When beta1-Cu3Al [Fm-3m] (-0.75% uniaxial strain along [111]) is calculated with PET-OMat-S (machine-learned potential), the volume is 12.3 Å³/atom. When MgGa3 [Pm-3m, cubic] is calculated with HISS+SOC, the volume is 17.9 Å³/atom. When ZrW2N3 [R32, rhombohedral] is calculated with PET-MAD-S 1.6 (machine-learned potential), the volume is 10.7 Å³/atom. When Hf2ZrS2Se4 [C2/m, monoclinic] (under biaxial strain of -2% in the (001) plane) is calculated with HSE06+D3(BJ), the volume is 22.4 Å³/atom. When La3SnO [Pm-3m, cubic] is calculated with AM05, the volume is 25.3 Å³/atom. When Au3Sn6BiSb2 [C2/m, monoclinic] (uniaxial [001] strain of -0.75%) is calculated with DFT-PBEsol, the volume is 25.4 Å³/atom. We ran r2SCAN-L on Mg2PtGaO6 [R3] and found that its volume is 10.3 Å³/atom. We ran r2SCAN+D3(BJ) on Li2HgTe2 [I4/mmm, tetragonal] and found that its volume is 29.5 Å³/atom. When CV2 [P-3m1, trigonal] is calculated with MS-B86bl, the volume is 10.8 Å³/atom. Experiment gives CV2 (Pbcn) a volume of 10.99 Å³/atom (diffraction). When VRh [Cmmm, orthorhombic] (uniaxial [001] strain of -0.8%) is calculated with DFT-PBEsol, the volume is 13.1 Å³/atom. When unstrained VRh (P4/mmm) is measured, the volume is 13.58 Å³/atom (diffraction). When Mg2ScSn [P4/mmm, tetragonal] (under biaxial strain of +2.4% in the (001) plane) is calculated with CHGNet 0.3.0 (machine-learned potential), the volume is 22.4 Å³/atom. When ordered Ga0.8Al0.2P0.4As0.6 [R3m, rhombohedral] is calculated with DFT-r2SCAN, the volume is 21.8 Å³/atom.